First-principles data

Within PBE+D3(BJ), Ga4AlAs3PSb in Cm is found to have a computed band gap E_g of 0.5 eV.
ordered PtTe1.25S0.75 in No. 156 was studied in HSE06, where its computed band gap E_g equals 0.0 eV.
NaAg3I4 in No. 215 was studied in GFN1-xTB (tight binding), where its computed band gap E_g equals 2.9 eV.
As measured, InTe (P63/mmc) has a band gap of 2.1 eV (film, 1 layer, scanning tunnelling spectroscopy). Within r²SCAN+D3(BJ), a 2D form of InTe in No. 160 (1 monolayer) is found to have a computed band gap E_g of 2.0 eV.
Within PBE0@PBE, the (010) face of In2GaAlAs3P in No. 8 (film 6.2 angstroms in thickness) is found to have a computed band gap E_g of 1.6 eV.
Experimentally, bulk Al2O3 (phase not stated) has a band gap of 8.8 eV. Within HSE06@PBE, the (11-20) face of Al2O3 in No. 160 (film 7.6 angstroms in thickness) is found to have a computed band gap E_g of 4.9 eV.
A 2D form of ordered SnS0.5Se0.5 in No. 38 (layer count 2) was studied in HSE06@PBE (remark: doubtful), where its computed band gap E_g equals 1.2 eV.
Within GLLB-SC, a sheet of Ge2PBr in Pmn21 (2 layers) is found to have a computed band gap E_g of 1.8 eV.
AlIn2GaAs4 in No. 111 was studied in PBE+D3(BJ), where its computed band gap E_g equals 0.3 eV.
The (100) face of Li2HfO3 in No. 12 (film 9.3 angstroms in thickness) was studied in LDA, where its computed band gap E_g equals 4.2 eV.
ordered Ga0.5Al0.5Sb in No. 160 was studied in HSE06@PBE, where its computed band gap E_g equals 0.6 eV.
When GaSe (P63/mmc) is measured, the band gap is 1.98 eV (295 K, optical absorption). Within HSE06@PBE, 2H beta-GaSe is found to have a computed band gap E_g of 1.6 eV.
Cd3InGaGeO8 in No. 8 was studied in HSE06@PBE, where its computed band gap E_g equals 1.9 eV.
Within HSE06, a 2D form of SnGeSSe3 in No. 6 (1 monolayer) is found to have a computed band gap E_g of 1.0 eV.
The (10-10) face of MgCaO2 in No. 166 (film 5.5 angstroms in thickness) was studied in HSE06@PBE, where its computed band gap E_g equals 3.7 eV.
As measured, bulk LiCl (NaCl structure, Fm-3m) has a band gap of 9.4 eV. Within HSE06, the (10-10) face of wurtzite LiCl (film 3.4 angstroms in thickness) is found to have a computed band gap E_g of 7.2 eV.